Sc3Ru2NiSn3, film, in (10-10) orientation,, ~13 Å thick, indexed on the ordered crystal's axes, outermost Sc replaced by Hf by HISS+SOC -> computed band gap 0.0 eV
TiAgZnIn(110) slab (#99), t_film = 4.2 Å by HSE06 -> computed band gap 0.0 eV
Hf3S2Se2Te2 (#5), neutral hafnium vacancy (VHf) (site 1 of 3), 27-site supercell, all Δμ = 0 relative to the elemental phases by rev-vdW-DF2 (remark: doubtful: the cell, or its vacuum, may be too small for this result) -> formation energy 5.4 eV
MgNi5 (Cmmm), (010) surface, 10.7 Å film by r2SCAN+rVV10 -> computed band gap 0.0 eV
V2GaC (#194), gallium-site bismuth (Bi_Ga), 1/8 substitution by r²SCAN -> density of states within about 0.4 eV of the Fermi level 0.614 states/eV per atom
Y5ScN6 (#12), nitrogen-site silicon (SiN) (site 2 of 2), 1/24 substitution by GGA-PBEsol -> computed widest gap near the Fermi level 0.279 eV, computed gap between filled and empty levels 0.000 eV
MoGeO4 (#109) by GGA-PBEsol -> density of states within about 0.4 eV of the Fermi level 0.342 states/eV per atom, spin polarisation near the Fermi level 6.38 %, largest spin moment on one atom 0.939 μB
TaMoCN (#164), neutral tantalum-on-molybdenum antisite (TaMo), 32-site supercell, all Δμ = 0 relative to the elemental phases by r2SCAN+rVV10 -> formation energy -0.9 eV
YPtAg (Cmcm) by BEEF-vdW -> density of states within about 0.2 eV of the Fermi level 0.442 states/eV per atom
CaRu2GeAs (I4mm), (100) surface, 8.4 Å film by vdW-DF3-opt2 -> work function 4.4 eV
Mg8AuAl2 (Immm), (001) surface, 7.1 Å film by HSE06 -> work function 4.0 eV
Y6GaTe5 (#12), neutral yttrium vacancy (VY) (site 2 of 2), 36-site supercell, all Δμ = 0 relative to the elemental phases by LDA (remark: doubtful: it includes the strain energy of another functional's geometry) -> formation energy 2.0 eV
PtNiCu6 (C2/m), (010) surface, 5.5 Å film by MACE-MPA-0 (machine-learned potential) -> surface energy 1.5 J/m²
CaPdO3 (Cmcm), neutral O vacancy (4-fold site), 30-atom cell, from the pure elements by r²SCAN -> formation energy 2.3 eV
delafossite AgAlO2 (#166), silver-site arsenic (AsAg), 1/7 substitution by r2SCAN+rVV10 -> net spin moment of the cell 2 μB
CaFeSbO5 (C2/c), Ni substituting for Fe, 1 in 4 by r²SCAN -> substitution energy 2.1 eV
Mg2La3In (#123) by HSE06 (remark: doubtful: it includes the strain energy of another functional's geometry) -> formation energy -0.3 eV per atom
Ca2NiAgC (#123), nickel-site lithium (LiNi), 12.5% Li doping by r²SCAN -> lattice constant a 5.143 Å, lattice constant c 3.644 Å, mean distance from the doped site to its 2 nearest neighbours 1.982 Å, change in volume per atom 0.977 %
SnZrNb2S8 (P3m1), neutral S-on-Sn antisite, 48-atom cell, from the pure elements by MACE-MPA-0 (machine-learned potential) (remark: doubtful: it includes the strain energy of another functional's geometry) -> formation energy 2.9 eV
Ca2AlBiO6 (P21/c) by HSE06 -> computed smallest direct gap 3.508 eV
USbS (P4/nmm) by SevenNet-l3i5 (machine-learned potential) -> volume 23 Å³ per atom
PdNb2S6 (#12), niobium-site titanium (TiNb), 1/6 substitution by HSE06+D3(BJ) (remark: doubtful: it includes the strain energy of another functional's geometry) -> substitution energy 0.0 eV
MgMoO4 (#15), oxygen-site nitrogen (NO) (2-fold site), 1/24 substitution by HSE06+D3(BJ) (remark: doubtful) -> computed widest gap near the Fermi level 1.918 eV [experiment: MgMoO4 (C2/m): optical gap = 4.97 eV (the energy at which the edge's Urbach tails converge, from 100 to 500 K, by optical absorption, on a single crystal)]
SrSiVBiO8 (#143) by HSE06 -> mean electron effective mass 0.76 electron masses
Hf5ZrRu6 (#65) by HSE06 -> computed band gap 0.0 eV
TiNbWAl9 (#8), niobium-site tantalum (TaNb), 1/5 substitution by HSE06 -> substitution energy 0.5 eV
Si5C3 (#121), neutral silicon self-interstitial (Si_i), 32-atom cell, C-rich growth conditions by SevenNet-0 (machine-learned potential) -> formation energy 3.2 eV
ZnO (#156), zinc-site gallium (GaZn) (site 6 of 6), 1/18 substitution by r²SCAN -> lattice constant a 3.236 Å, lattice constant c 15.73 Å, mean distance from the doped site to its 4 nearest neighbours 1.879 Å, change in volume per atom 0.679 %
HfZrCoAs (#11) by r²SCAN -> shortest distance between two atoms 2.428 Å
Pd4Ag5(001) slab (#139), t_film = 4.0 Å by r2SCAN+D3(BJ) (remark: doubtful) -> density of states within about 0.2 eV of the Fermi level 0.517 states/eV per atom
MnPd6Al (#123), neutral palladium vacancy (VPd) (next to 4 Mn and 8 Pd), 32-site supercell, all Δμ = 0 relative to the elemental phases by MACE-MPA-0 (machine-learned potential) -> formation energy 1.4 eV
Ba2NiSbO6 (#225) by TM -> formation energy -2.1 eV per atom